Computed values

At the DFT (r2SCAN) level, the magnesium copper oxide Mg4CuO5 in I4/mmm, #139 shows a density of states within about 0.2 eV of the Fermi energy of 0.097 states/eV per atom, a spin polarization around the Fermi energy of -96.17 % and a maximum local spin moment of 0.650 μB.
According to hybrid DFT (HSE06), a K dopant on a Li site (K_Li) in lithium oxide LiO in P42/mnm, #136 (1/16 substitution) has a computed largest gap near E_F of 5.204 eV and a computed HOMO-LUMO gap of 5.204 eV. Measurements on undoped LiO (P63/mmc) find an optical gap of 3.0 eV (powder, 295 K, UV/Vis diffuse reflectance).
At the DFT (PBEsol) level, intermetallic IrNi in I41/amd, #141 shows a lowest optical phonon frequency at Γ (imaginary shown as negative) of 152.2 cm⁻¹.
According to DFT (r2SCAN), a thin (110)-oriented layer of intermetallic Sc4RhGa3 (around 9 angstroms thick, outermost gallium swapped out for aluminum) has a vacuum work function of 3.80 eV.
According to DFT (r2SCAN), intermetallic TiRhAl5 in P4/mmm, #123 has a unit-cell parameter a of 4.119 Å and a c lattice constant of 6.589 Å.
At the r2SCAN+D3(BJ) level, a sheet of BaBi2F12 in P-1 (1 layer) (remark: doubtful) shows a direction-averaged hole mass m_h (harmonic mean) of 6.924 m₀.
At the DFT (PBEsol) level, Sc5As4Se in I4/m, #87 shows a formation energy per atom of -1.52 eV/atom.
According to DFT (PBEsol), a (11-20)-oriented surface of hafnium tin carbide Hf6SnC in R-3, #148 (thickness t = 4.2 Å) has a vacuum work function of 3.62 eV.
At the HISS level, a thin (100)-oriented layer of AgBS2 (thickness t ≈ 13 Å (ordered-cell indices), Se substitution at the outermost S sites) shows a computed band gap E_g of 2.61 eV.
According to DFT (r2SCAN), a (110)-oriented surface of platinum antimonide Pt8Sb in I4/mmm, #139 (thickness t = 11.9 Å) has a γ_surf of 2.00 J m⁻².
According to DFT (r2SCAN), the (11-20) surface of BaNi2Si in P63/mmc (10.0 Å film) has an average nearest-neighbor distance ⟨d_NN⟩ of 2.503 Å, a distance between the top and bottom atomic planes of the slab of 9.359 Å and a minimum interatomic distance of 2.285 Å.
According to DFT (PBEsol), ordered Pb2CdSe2.5Te0.5(10-10) in P-3m1, #164 (thickness t = 7.4 Å) has an EA of 4.09 eV.